Calculated properties

crystal	space group	system	theory	remark	result	measured
tetragonal MnFeLaSi<sub>2</sub>	I-4m2	-	PBEsol+DMFT	-	theoretical band-gap energy 0.0 eV	-
orthorhombic In<sub>3</sub>AgNi<sub>2</sub>	Cmmm	-	PBEsol	-	K<sub>0</sub> 103 GPa	-
trigonal W<sub>5</sub>Ta<sub>4</sub>	P-3m1	-	AM05	-	volume 16 A^3/atom	-
orthorhombic Ga<sub>3</sub>InPSb<sub>2</sub>As	Pmm2	-2% uniaxial strain along [001]	r2SCAN	without LO-TO splitting	maximum zone-center phonon frequency (no LO-TO splitting) 311 cm⁻¹	-
CaScZn4	Pmmm	-	HSE06	-	average DOS within approximately ±0.2 eV of the Fermi level 0.432 states/eV per atom	-
hexagonal ZnPtLa	P-6m2	-	PET-OMAD-S (machine-learned potential)	doubtful: it relaxed to a cell whose proportions differ from the given one's by over 8%	formation energy -0.8 eV/atom	-
cubic PdYLiGe	F-43m	-	PBEsol+DMFT	-	theoretical band-gap energy 0.4 eV	-
orthorhombic SnBaSeTe	Pmm2	-	SevenNet-0 (machine-learned potential)	-	wavenumber of the lowest-lying optical phonon at the Brillouin zone centre (negative if imaginary) 28.07 cm⁻¹	-
trigonal WSnSrO<sub>6</sub>	P312	-	r2SCAN+D3(BJ)-ATM	without LO-TO splitting	maximum zone-center phonon frequency (no LO-TO splitting) 785 cm⁻¹	-
cubic AgNi<sub>7</sub>	Fm-3m	-	MACE-MPA-0 (machine-learned potential)	-	volume 12 A^3/atom	-
tetragonal Ni<sub>2</sub>NbTi<sub>3</sub>	P4/mmm	-	LDA	-	average DOS within approximately ±0.2 eV of the Fermi level 1.284 states/eV per atom	-
AlGeO3	P-31m	-	MS-B86bl	-	formation energy -2.2 eV/atom	-
L11 CuPt	R-3m	at 3 GPa	LDA	-	volume 13 A^3/atom	-
orthorhombic TlKSeS	Ima2	+2.25% uniaxial strain along [010]	r2SCAN	-	strain energy per atom 1.479 meV/atom; σ<sub>uniaxial</sub> (tensile > 0) 0.731 GPa	-
rhombohedral BaAs<sub>2</sub>O<sub>4</sub>	R-3m	-	r2SCAN+D3(BJ)	-	m<sub>h</sub>* (harmonic average over directions) 0.954 m_e	-
WRu5	P-62m	-	HSE06	-	theoretical band-gap energy 0.0 eV	-
monoclinic AlInS<sub>2</sub>	C2	-	r2SCAN	doubtful: this method may have relaxed the cell to another structure than the given one	relative permittivity ε<sub>r</sub> (electronic contribution, averaged over directions) 5.750	-
tetragonal InZn<sub>2</sub>AgSe<sub>4</sub>	I-42m	-3% biaxial strain in the (001) plane	r2SCAN	-	volume 25 A^3/atom	-
MoPt2Se4Te2	P-3m1	-	LDA (VWN)	-	magnetic moment per atom 0.0 μ_B/atom	-
zinc blende AlAs	-	-	GFN1-xTB (tight binding)	-	volume 22 A^3/atom	volume = 22.67 Å³/atom (diffraction)
tetragonal Pt<sub>2</sub>Ta<sub>5</sub>Ti	P-4m2	-	r2SCAN	-	formation energy -0.5 eV/atom	-
orthorhombic MgRb<sub>2</sub>CsBr<sub>5</sub>	Immm	-0.75% biaxial strain in the (100) plane	r2SCAN	-	cell length a 5.304 angstrom; cell parameter along the b axis 7.882 angstrom; length of lattice vector c 15.90 angstrom; D<sub>calc</sub> 3.635 g/cm^3; average nearest-neighbor distance 2.959 angstrom; smallest first-neighbour distance of cesium 3.869 angstrom	-
BiAgBaS₃	P2₁/m	-	MACE-MPA-0+D3(BJ) (machine-learned potential)	-	shear modulus (VRH average) 22.23 GPa; Hill-averaged Young's modulus 57.63 GPa; Γ-point frequency of the computational cell's topmost phonon branch 266.3 cm⁻¹; Poisson's ratio (Voigt–Reuss–Hill average) 0.296; longitudinal wave velocity of the polycrystalline aggregate 3.613 km/s; speed of sound (shear waves, polycrystal) 1.943 km/s	-
rhombohedral Sc<sub>3</sub>S<sub>2</sub>	R-3m	+2.4% uniaxial strain along [0001]	r2SCAN	-	volume 20 A^3/atom	-
PbHgS2	Amm2	-	r2SCAN+rVV10	-	D<sub>calc</sub> 8.059 g/cm^3; average nearest-neighbor distance 2.680 angstrom; cell length a 3.845 angstrom; cell parameter along the b axis 3.764 angstrom; length of lattice vector c 13.44 angstrom; average distance from the Hg site to its first coordination shell 2.526 angstrom	-
orthorhombic SnGaZn<sub>2</sub>Cd<sub>4</sub>La<sub>2</sub>	C222	-	HSE06	-	theoretical band-gap energy 0.0 eV	-
monoclinic Zn<sub>2</sub>CdSe<sub>3</sub>	Cc	-	Stillinger-Weber (force field)	-	volume 24 A^3/atom	-
NiAlGe	F-43m	+2.4% uniaxial strain along [110], other dimensions held	SevenNet-l3i5 (machine-learned potential)	without LO-TO splitting	maximum zone-center phonon frequency (no LO-TO splitting) 268 cm⁻¹	-
monoclinic K<sub>3</sub>GeSe<sub>3</sub>	C2/m	-2.4% biaxial strain in the (010) plane	PBEsol	-	strain energy per atom 5.078 meV/atom; average in-plane normal stress (+ tensile, − compressive) -1.149 GPa	-
rock-salt GaTe	Fm-3m	-	r2SCAN	-	D<sub>calc</sub> 6.501 g/cm^3; average nearest-neighbor distance 2.932 angstrom; cell length a 5.864 angstrom; average Ga-site bond length (6 nearest neighbors) 2.932 angstrom	GaTe (monoclinic, C2/m): density = 5.44 g/cm³
monoclinic SnThK<sub>2</sub>SeS<sub>3</sub>	Pm	-	PET-MAD-S 1.6+D3(BJ) (machine-learned potential)	-	speed of sound (shear waves, polycrystal) 2.363 km/s; Debye temperature from elastic constants 255.7 K	-
hexagonal Ga<sub>2</sub>PdRhTi<sub>2</sub>	P-6m2	-	PBEsol	-	formation energy -0.7 eV/atom	-